## RuIr3 (R-3m), (11-20) surface, 8.1 Å film
optB86b-vdW results
work function: 4.98 eV

## NiCuTe (F$\bar{4}$3m), (110) slab, 10.2 Å thick
DFT (PBEsol) results
density of states within about 0.2 eV of the Fermi level: 0.495 states/eV per atom

## La6PtSe3S2 (P-1), neutral Pt-on-La antisite (next to 2 Pt, 1 S and 3 Se), 36-atom cell, from the pure elements
DFT (PBEsol) results
formation energy: 2.67 eV

## InAl$_2$As$_3$ (Cmc2$_1$), neutral As-site vacancy (V$_{\mathrm{As}}$) (next to 3 Al and 1 In), 36-atom simulation cell
DFT (r2SCAN) results
mean outward shift of the defect site's first shell of neighbours: -0.170 Å
largest shift of a host atom: 0.781 Å

## Ca$_2$Fe$_2$O$_4$BrCl (Cm)
MS-B86bl results
magnetic moment: 1.00 μB per atom

## Mg$_2$Cd$_3$S$_4$Se (R3m)
PET-OMAD-S (machine-learned potential) results
volume: 24.5 Å³ per atom

## Fe$_4$Pd$_4$Ni$_5$ (I4/m), (100) slab, 9.4 Å thick
AM05 results
magnetic moment: 1.30 μB per atom

## Sb$_4$S$_2$SeTe$_3$ (P1), substitutional Cl on the Se site (Cl$_{\mathrm{Se}}$), sublattice concentration 1/4
DFT (LDA) results
remark: doubtful
substitution energy: -0.54 eV

## ErMn$_2$Si$_2$ (I4/mmm), (100) slab, 3.8 Å thick
r²SCAN+SOC results
work function: 4.07 eV

## Mg$_2$MnNi$_3$ (P6$_3$/mmc), (10$\bar{1}$0) slab, 8.4 Å thick
DFT (r2SCAN) results
density of states within about 0.2 eV of the Fermi level: 0.558 states/eV per atom
spin polarisation near the Fermi level: -23.22 %
largest spin moment on one atom: 3.573 μB

## MnPt$_7$Ge$_2$ (I4/mmm), (100) slab, 3.9 Å thick
hybrid DFT (HSE06) results
magnetic moment: 0.50 μB per atom

## Ti5InBi2 (C2/c), neutral In-on-Bi antisite, 32-atom cell, from the pure elements
DFT (LDA) results
remark: doubtful: it includes the strain energy of another functional's geometry
formation energy: 0.31 eV

## VCl$_3$ (P$\bar{3}$1m), neutral interstitial Cu (Cu$_{\mathrm{i}}$), 24-atom simulation cell
DFT (r2SCAN) results
net spin moment of the cell: 13 μB
largest spin moment on one atom: 1.958 μB

## SnTiO3 (P-1), Bi substituting for Sn, 1 in 6
hybrid DFT (HSE06) results
substitution energy: 1.67 eV

## Cu2MnGeS4 (Fmm2)
optPBE-vdW results
density of states within about 0.4 eV of the Fermi level: 0.151 states/eV per atom
spin polarisation near the Fermi level: 24.48 %
largest spin moment on one atom: 4.051 μB
expt.: Cu2MnGeS4 (Pmn21): ordered moment = 4.3 μB (for Mn, neutron diffraction)

## Rb$_2$NaP (P6$_3$/mmc), (10$\bar{1}$0) slab, 4.6 Å thick
sX-LDA results
calculated band gap: 0.00 eV

## Sc$_2$Te (C2/m), (100) slab, 7.5 Å thick
DFT (PBEsol) results
surface energy: 0.64 J/m²

## Bi$_2$Sb$_4$Te$_9$ (P3m1)
AK13 results
calculated widest gap near the Fermi level: 0.580 eV
calculated gap between filled and empty levels: 0.580 eV

## PrAsTe (Pnma), (010) slab, 4.1 Å thick
DFT (PBEsol) results
largest spin moment on one atom: 1.992 μB

## MgGa$_3$ (Pm$\bar{3}$m), (111) slab, 7.2 Å thick
BEEF-vdW results
remark: doubtful: the k-mesh, or the interpolation on it, may be too coarse
density of states within about 0.2 eV of the Fermi level: 0.494 states/eV per atom

## Ag$_3$Te$_2$ (P$\bar{4}$2$_1$m), (001) slab, 10.2 Å thick
hybrid DFT (HSE06) results
work function: 5.42 eV

## Nb$_3$Ir$_4$Zn (P4/mmm)
r²SCAN+D3(BJ)-ATM results
formation energy: -0.52 eV per atom

## V$_2$Pt$_9$Ag (P4/mmm), substitutional Au on the Pt site (Au$_{\mathrm{Pt}}$) (site 1 of 4), sublattice concentration 1/18
PBEsol+DMFT results
largest lasting moment of a d shell in the paramagnet: 0.741 μB
largest instantaneous moment of a d shell: 1.978 μB

## Hf$_2$NiAsP (P6$_3$/mmc), (10$\bar{1}$0) slab, 9.8 Å thick
HISS results
density of states within about 0.2 eV of the Fermi level: 0.328 states/eV per atom

## LaGaSe$_2$ (Pmc2$_1$)
hybrid DFT (HSE06) results
calculated smallest direct gap: 1.604 eV

## MnCr$_2$TeO$_8$ (Cmmm), neutral O-site vacancy (V$_{\mathrm{O}}$) (next to 2 Cr and 1 Te), 24-atom simulation cell
PBEsol+DMFT results
remark: not the ground state
largest lasting moment of a d shell in the paramagnet: 2.947 μB
largest instantaneous moment of a d shell: 3.107 μB

## Ga5AlAsSb5 (Pm), neutral Al-on-Ga antisite (site 1 of 5), 24-atom cell, from the pure elements
DFT (r2SCAN) results
formation energy: -0.13 eV

## A15 Nb$_3$Sn, substitutional Zr on the Nb site (Zr$_{\mathrm{Nb}}$), sublattice concentration 1/24
DFT (r2SCAN) results
remark: doubtful: the cells may differ in a second way, such as a distortion that only some of them made, so their differences needn't come from the stated change
density of states within about 0.4 eV of the Fermi level: 1.104 states/eV per atom

## Sc$_3$Cu$_6$Ga$_5$ (C2/m), neutral interstitial Sc (Sc$_{\mathrm{i}}$), 28-atom simulation cell
DFT (r2SCAN) results
largest shift of a host atom: 0.660 Å

## Pt$_5$Pd$_3$ (R$\bar{3}$m), substitutional Au on the Pd site (Au$_{\mathrm{Pd}}$), sublattice concentration 1/12
HISS results
density of states within about 0.4 eV of the Fermi level: 1.066 states/eV per atom

## CoNi$_2$Al$_2$ (I4/mmm), (001) slab, 7.2 Å thick
EAM (force field) results
surface energy: 2.01 J/m²

## Pb$_6$S$_2$SeTe$_3$ (C2/m), (010) slab, 13.2 Å thick
hybrid DFT (HSE06) results
ionization energy: 4.99 eV